First-principles data

DFT-LDA run on KO3Cl (Pnma), +2.25% shear strain between [001] and [100] finished: calculated VBM–CBM gap = 5.27 eV; vs observed: unstrained KO3Cl (P21/m): band gap 8.0 eV (reflection and photoemission yield spectra)
PET-OMAD-S (machine-learned potential) run on SnSi₂ (P6/mmm, No. 191) (remark: doubtful: it relaxed to a cell whose proportions differ from the given one's by over 8%) finished: mean atomic volume = 19.5 Å3/atom
GW (G0W0 from PBE) run on antifluorite Na2S (Fm-3m) finished: calculated VBM–CBM gap = 4.08 eV
MACE-MPA-0 (machine-learned potential) run on InAlGa₂As₂Bi₂ (Pm, No. 6) finished: compression modulus = 44 GPa
DFT (PBE) run on ZnNi2O4 (Fd-3m) finished: density of electronic states g(E) within roughly 0.4 eV on either side of the Fermi level = 0.519 states/eV per atom, largest local spin magnetic moment μ_spin = 0.786 μB
MACE-MPA-0 (machine-learned potential) run on Mg₄Zn₃O₇ (C2/m, No. 12), C2/m order with 52% unlike pairs (remark: without LO-TO splitting) finished: highest Γ-point phonon frequency = 544 1/cm
PBE+D3(BJ) run on AuScCl4 (C2/m) finished: average Sc-site bond length (6 nearest neighbors) = 2.511 angstrom
DFT-LDA run on AlB₂P₃ (P3m1, No. 156) (remark: doubtful: it includes the strain energy of another functional's geometry) finished: E_f = 0.11 eV/atom
DFT (PBE) run on TiTa (Cmmm), +1.5% uniaxial strain along [100] finished: calculated VBM–CBM gap = 0.00 eV
DFT (PBEsol) run on RuNiCuAl (P4mm, No. 99), +1% uniaxial strain along [001] finished: density of electronic states g(E) within roughly 0.2 eV on either side of the Fermi level = 0.977 states/eV per atom, average electron speed at the Fermi level = 2.617 10⁵ m/s, energy relative to the unstrained structure = 0.378 meV atom⁻¹
PBE+D3(BJ) run on PtS2 (P-3m1) finished: second-order elastic constant C44 = 50.91 GPa, Poisson's ratio (Hill) = 0.185
DFT (PBE) run on Lu2GaAlO6 (C2/m) finished: calculated VBM–CBM gap = 3.57 eV
optB86b-vdW run on B3 AlSb, on the lattice of GaSb finished: compression modulus = 56 GPa; vs observed: unstrained AlSb (F-43m): bulk modulus 58.1 GPa
PBE+D3(BJ) run on Ga₃Te₄ (Fd3̄m, No. 227) finished: density of electronic states g(E) within roughly 0.4 eV on either side of the Fermi level = 0.297 states/eV per atom
PET-MAD-S 1.6 (machine-learned potential) run on CuIn₄ (I4/mmm, No. 139) (remark: doubtful: it relaxed to a cell whose proportions differ from the given one's by over 8%; without LO-TO splitting) finished: highest Γ-point phonon frequency = 137 1/cm
DFT-LDA run on Al₂B₃N₃P₂ (Cm, No. 8), at 20 GPa finished: calculated lowest direct band-gap energy E_dir = 1.338 eV
DFT (PBE) run on BiSb₃Se₂Te₄, 2D form, +1% uniaxial strain along a shortest lattice vector finished: electron affinity χ = 4.41 eV
DFT (PBEsol) run on orthorhombic perovskite SrHfO₃ (Pnma, No. 62), +2.4% biaxial strain in the (001) plane finished: calculated lowest direct band-gap energy E_dir = 4.080 eV; vs observed: SrHfO3 (Pnma): band gap 6.1 eV (film, spectroscopic ellipsometry)
r2SCAN+D3(BJ) run on SrZrO2Te (P4/mmm) finished: second-order elastic constant C13 = 19.33 GPa, second-order elastic constant C33 = 139.6 GPa, second-order elastic constant C44 = 21.45 GPa, Poisson's ratio (Hill) = 0.271
PET-OMAD-S (machine-learned potential) run on TiPd₂Ir (Fm3̄m, No. 225) finished: E_f = -0.24 eV/atom
PET-OMat-S (machine-learned potential) run on InGaZnO₄ (R3m, No. 160), -1% uniaxial strain along [11-20] finished: energy relative to the unstrained structure = 0.593 meV atom⁻¹, uniaxial normal stress (compression negative) = -1.552 GPa
DFT (r2SCAN) run on Ti₃Nb₂N₅ (Immm, No. 71), -1% biaxial strain in the (001) plane finished: distance from N to its farthest first-shell neighbor = 2.226 angstrom, strain component in the direction normal to (001) = 0.886 %
PET-OMat-S (machine-learned potential) run on MnZn₂Te₃ (Cm, No. 8) finished: E_f = -0.36 eV/atom
DFT (PBE) run on Sr₂CaGa₃Sn₃H₃ (R3, No. 146) finished: mean atomic volume = 22.4 Å3/atom
PBE+U run on ZnCuRh₄O₈ (F4̄3m, No. 216) finished: mean atomic volume = 11.3 Å3/atom
DFT (r2SCAN) run on CoNi₄Si₁₀ (I4/m, No. 87), +2% biaxial strain in the (001) plane, other dimensions held finished: calculated VBM–CBM gap = 0.00 eV
vdW-DF run on LiCaAlF₆ (P3̄1m, No. 162) finished: ΔE relative to the P3̄1c configuration = 324.3 meV atom⁻¹
DFT (PBEsol) run on Pb3Ti2SnO9 (P4mm), +0.75% biaxial strain in the (001) plane finished: strain component in the direction normal to (001) = -1.566 %
DFT (PBEsol) run on NbTiCN (P3m1, No. 156) finished: volumetric mass density = 6.514 g/cm^3, average distance from each atom to its closest neighbor = 2.180 angstrom, cell parameter a = 3.028 angstrom, length of lattice vector c = 5.354 angstrom, average Ti-site bond length (6 nearest neighbors) = 2.168 angstrom
PET-MAD-S 1.6 (machine-learned potential) run on Ge5Si3 (P3m1), +1% biaxial strain in the (0001) plane finished: energy relative to the unstrained structure = 2.264 meV atom⁻¹, half-trace of the in-plane stress tensor (compression negative) = 1.654 GPa
DFT (PBEsol) run on LuAuGe (P6₃mc, No. 186) finished: mean atomic volume = 19.5 Å3/atom; vs observed: volume 19.68 Å³/atom (diffraction)
DFT (PBE) run on FePd (Pm3̄m, No. 221) (remark: not the ground state) finished: magnetic moment = 1.70 μ_B/atom; vs observed: Fe0.5Pd0.5 (alloy, Fm-3m): saturation moment per atom 1.586 μB